Computed values

## Ga4PN3 (P-43m, cubic), at 10 GPa
DFT (PBE) results
unit-cell edge length a: 4.700 angstrom
calculated density: 5.628 g/cm³
mean nearest-neighbor separation: 2.013 angstrom
shortest P–neighbor distance in the first coordination shell: 2.198 angstrom
maximum distance from P to its first-shell neighbors: 2.198 angstrom
volume strain ε_V: -6.290 %

## CaMgF4 (Cmmm, orthorhombic), +3.6% uniaxial strain along [100]
DFT (LDA) results
strain energy: 7.301 meV atom⁻¹
stress along the uniaxial loading direction (positive for tension): 5.024 GPa

## WMo3Ag2Pt2 (Pmm2, orthorhombic)
DFT (PBEsol) results
calculated VBM–CBM gap: 0.00 eV

## Dion–Jacobson layered perovskite CsLaNb2O7, +2% uniaxial strain along [100]
DFT (PBE) results
strain energy: 3.679 meV atom⁻¹
stress along the uniaxial loading direction (positive for tension): 3.807 GPa

## MnCoNi (P3m1, trigonal), -1.5% biaxial strain in the (0001) plane
DFT (PBEsol) results
remark: doubtful
net magnetization: 0.18 μB per atom

## Cd4MnS5 (R3m), -1% biaxial strain in the (0001) plane
WC results
net magnetization: 0.50 μB per atom

## Sr2HfNbO6 (P4/mmm, tetragonal), +0.75% uniaxial strain along [110]
DFT (LDA) results
mean transverse normal strain: -0.140 %

## Ge2Ga2O5 (P-3m1, trigonal)
DFT (LDA) results
directional harmonic mean hole mass ⟨1/m_h*⟩⁻¹: 1.037 m_e

## AlBiFe2O6 (R3, rhombohedral), +1.5% uniaxial strain along [0001]
DFT (PBEsol) results
average electron effective mass: 1.68 m_e

## ordered Ge0.25Si0.75O2 (Cmmm, orthorhombic)
GW (G0W0 from PBE) results
calculated VBM–CBM gap: 6.63 eV

## HgTe (F-43m), -1.6% uniaxial strain along [110]
DFT (LDA) results
remark: without LO-TO splitting
ω_max(Γ): 121 1/cm
measured: HgTe (zinc blende, F-43m): highest zone-centre phonon 116 cm⁻¹ (film, 1.5 K, resonant Raman scattering)

## AlB2N3 (R32, rhombohedral), at 2 GPa
rVV10 results
unit-cell edge length a: 4.701 angstrom
c: 18.62 angstrom
calculated density: 2.533 g/cm³
mean nearest-neighbor separation: 1.533 angstrom
shortest N–neighbor distance in the first coordination shell: 1.394 angstrom
maximum distance from N to its first-shell neighbors: 1.569 angstrom